Simulation summary

C6H4N2O4 in P21/c, at 4.5 GPa by r2SCAN+D3(BJ) -> volume 8.6 Å³/atom [measured: C6H4N2O4 (P21/c) at ambient pressure: volume = 10.37 Å³/atom (90 K, diffraction)]
Pb$_{3}$HfMn$_{2}$O$_{9}$ in P-3m1 by r²SCAN -> calculated band gap 1.57 eV
NbPd$_{2}$ in Immm, pressurized to 9 GPa by LDA -> calculated band gap 0.00 eV
Ba2CaS3 in P-3m1 by vdW-DF-cx -> formation energy -2.42 eV/atom
K2CdSnI6 in R3, -2% biaxial strain in the (0001) plane by PBEsol -> electron effective mass 0.35 m_e
CrPt4Ni3 in I4/mmm by LDA -> lowest optical phonon at the zone centre (negative if imaginary) 87.64 cm⁻¹
Ta$_{11}$W in Cmmm, biaxially strained by +4.5% in the (001) plane by PET-OMAD-S (machine-learned potential) -> energy relative to the unstrained cell 31.51 meV/atom, mean in-plane stress, positive in tension 7.356 GPa
CdMg2ZnS4 in P3m1, P3m1 order with 40% unlike pairs by r²SCAN -> energy relative to the P3m1 order with 20% unlike pairs 0.130 meV/atom
copper metasilicate (CuSiO$_{3}$) in Pmma, biaxially strained by -1.6% in the (001) plane by PBE0 (remark: not the ground state) -> largest spin moment on one atom 0.750 μB
ZnGeS3 in No. 148 by MACE-MPA-0 (machine-learned potential) -> formation energy -0.32 eV/atom
CdZrN$_{2}$ in I4$_{1}$/amd by LDA (remark: without LO-TO splitting) -> highest zone-center phonon 516 cm-1
C7H6N4Se3 in P-1 by AK13 (remark: doubtful) -> electron effective mass 3.96 m_e
CsScS$_{2}$ in P6$_{3}$/mmc by HSE06 -> calculated smallest direct gap 3.601 eV
TaRuCo$_{2}$ in I4/mmm, biaxially strained by -1.6% in the (001) plane by r²SCAN -> volume 12.5 Å³/atom
ferric arsenate (FeAsO$_{4}$) in I4$_{1}$/a, pressurized to 6 GPa by r2SCAN+rVV10 -> magnetic moment 0.83 μB/atom
Ta$_{5}$Mn$_{4}$Ni in P4/mmm, biaxially strained by +2% in the (001) plane by optB86b-vdW -> density of states within about 0.2 eV of the Fermi level 0.621 states/eV per atom
AgGaSe2 in Ibam by PET-OMat-S+D3(BJ) (machine-learned potential) -> formation energy -0.34 eV/atom [measured: AgGaSe2 (I-42d): formation enthalpy = -239.4 kJ/mol (298 K, EMF)]
Cu$_{2}$HfTe$_{3}$ in Imm2 by PBEsol -> volume 27.6 Å³/atom [measured: Cu2HfTe3 (C2/m): volume = 24.42 Å³/atom (diffraction)]
Cd$_{4}$HgZnTe$_{6}$ in P3m1, uniaxially strained by +3% along [0001] by HSE06 -> mean transverse strain -0.785 %
ilmenite-type zinc metasilicate in R-3, biaxially strained by -1% in the (10-10) plane by HSE06 -> calculated band gap 6.02 eV
La$_{2}$Ir$_{3}$CuGa$_{4}$ in P-4m2, biaxially strained by +2% in the (110) plane, cell otherwise fixed by PET-OMAD-S (machine-learned potential) -> energy relative to the unstrained cell 11.01 meV/atom, mean in-plane stress, positive in tension 4.553 GPa
RuCo$_{2}$NiAl$_{2}$ in P3m1, pressurized to 2.5 GPa by HSE06 -> calculated band gap 0.00 eV
gallium arsenate (GaAsO$_{4}$) in C2/m by RPA@r2SCAN -> formation energy -1.61 eV/atom [measured: GaAsO4 (P3121): formation enthalpy = -240.6 kcal/mol (298 K)]
Sn$_{2}$P$_{3}$O$_{10}$ in Cm by r²SCAN (remark: doubtful) -> lattice constant a 5.617 Å